MACE-MPA-0 (machine-learned potential) run on Nb2AuC in R-3m, #166, under biaxial strain of +0.5% in the (10-10) plane finished: volume = 15 Å³ per atom
AM05 run on Bi2TaNbO8 in P2, #3 finished: electron effective mass = 1.44 electron masses
HSE run on TaSi in Pnma, #62, +1% uniaxial strain parallel to [001] finished: volume = 15 Å³ per atom
MACE-MPA-0 (machine-learned potential) run on barium aluminum niobate in Fm-3m, #225 (remark: without LO-TO splitting) finished: highest zone-center phonon = 731 cm⁻¹
LDA (VWN) run on nickel monoboride in Cmcm, #63, shear strain of +3% between the [010] and [100] directions finished: computed band gap = 0.0 eV; vs measured: unstrained NiB (Cmcm): band gap = 0 eV (metallic, no gap)
GGA-PBEsol run on TiMo2Sn in Ama2, #40 (remark: doubtful) finished: electron-phonon coupling constant λ = 0.315, electrons' mean free path at 300 K = 4.011 nm
HSE06+D3 run on TlCl2Br in Cm, #8, at 4.5 GPa finished: computed band gap = 2.9 eV
MACE-MPA-0 (machine-learned potential) run on Sn7C in Pm, #6 finished: volume = 30 Å³ per atom
HSE run on Li3AsSe3S in Cm, on the lattice of Li3SbSe3S finished: mean distance to the nearest neighbour = 2.361 Å, mean distance from the As site to its 4 nearest neighbours = 2.300 Å
r2SCANh run on TiSi4C5 in I-4, +3.6% biaxial strain in the (001) plane finished: computed smallest direct gap = 2.983 eV
HSE run on LaTiRh2Zn in I-4m2, #119, keeping the LaTiPt2Zn lattice (remark: without LO-TO splitting) finished: highest zone-center phonon = 230 cm⁻¹
LDA run on RhCu2Al2 in P3m1, #156 finished: density of states within about 0.2 eV of the Fermi level = 0.410 states/eV per atom
HSE run on K2NaLuF6 in I4/m, #87 finished: computed smallest direct gap = 8.596 eV
HSE run on Cu2Al2SeS3 in C2, #5 finished: lattice constant a = 11.88 Å, lattice constant b = 5.406 Å, lattice constant c = 5.421 Å, density = 3.804 g/cm³, mean distance to the nearest neighbour = 2.296 Å, β of the conventional cell = 116.7 °
GGA-PBEsol run on ScGaAl2N4 in P-42m, #111 finished: static dielectric constant = 10
HSE run on EuCa3Zn2 in P4mm, #99 finished: transverse speed of sound in a polycrystal = 2.104 km/s, elastic Debye temperature = 218.0 K
GGA-PBEsol run on Pb4CdS3Se2 in I4mm, #107, under biaxial strain of +2.25% in the (110) plane finished: energy relative to the unstrained cell = 10.73 meV/atom, mean in-plane stress, positive in tension = 2.734 GPa
PBEsol+U+D3(BJ)-ATM run on Zn6ZrO8 in Fm-3m, #225 (remark: without LO-TO splitting) finished: highest zone-center phonon = 631 cm⁻¹
r²SCAN run on B7N4P3 in I-4m2, #119, at 3 GPa finished: lowest optical phonon at the zone centre (negative if imaginary) = 195.0 cm⁻¹, mean lattice thermal conductivity at 300 K = 114.3 W/(m K), lattice thermal conductivity across the c axis at 300 K = 138.6 W/(m K), mean lattice thermal conductivity at 300 K with a single isotope of each element = 124.7 W/(m K)
GGA-PBEsol run on WMoN2 in P3m1, #156 (remark: without LO-TO splitting) finished: highest zone-center phonon = 740 cm⁻¹
r2SCAN+D3(BJ) run on niobium disulfide in R3m, #160, keeping the NbSe2 lattice finished: mean distance to the nearest neighbour = 2.510 Å, mean distance from the S site to its 3 nearest neighbours = 2.510 Å
DD-r2SCANH run on LiZrRuP in F-43m, #216 finished: computed band gap = 1.7 eV
HSE run on magnesium boron nitride in P4/mmm, #123 finished: computed smallest direct gap = 1.594 eV
PBEsol+SOC run on ZrMoSi6 in P4/mmm, #123, keeping the ZrMoAl6 lattice finished: computed band gap = 0.0 eV
GGA-PBEsol run on TiV in P21/m finished: mean distance from the V site to its 14 nearest neighbours = 2.843 Å
r²SCAN run on Cu2ZnAsS4 in I-42m, #121 finished: density of states within about 0.2 eV of the Fermi level = 0.376 states/eV per atom
PBEsol+DMFT run on Ba2SrRuO6 in I4/m, #87, (001) plane strained biaxially by -1.5%, remaining dimensions unchanged (remark: not the ground state) finished: largest lasting moment of a d shell in the paramagnet = 1.428 μB, largest instantaneous moment of a d shell = 2.087 μB, mass enhancement of the quasiparticles = 2.327
PET-OMat-S (machine-learned potential) run on D019 WIr3 in P63/mmc finished: volume = 15 Å³ per atom; vs measured: volume = 14.35 Å³/atom (diffraction)
PET-OMat-S (machine-learned potential) run on Fe2CoNiPd4P4 in I-42m, #121 finished: transverse speed of sound in a polycrystal = 2.591 km/s, elastic Debye temperature = 371.6 K
HSE06+BSE run on ScSbO4 in Cmmm, #65, -1.6% uniaxial strain parallel to [010] finished: refractive index at 589 nm with excitons = 2.061
r²SCAN run on Mg2PtSi in P63/mmc finished: volume = 17 Å³ per atom; vs measured: volume = 16.73 Å³/atom (diffraction)
r²SCAN run on Nb2IrCo3 in R-3m, #166, keeping the Zr2IrCo3 lattice (remark: doubtful: the cells may be in different spin or electronic states, so their differences needn't come from the stated change) finished: lowest optical phonon at the zone centre (negative if imaginary) = 89.74 cm⁻¹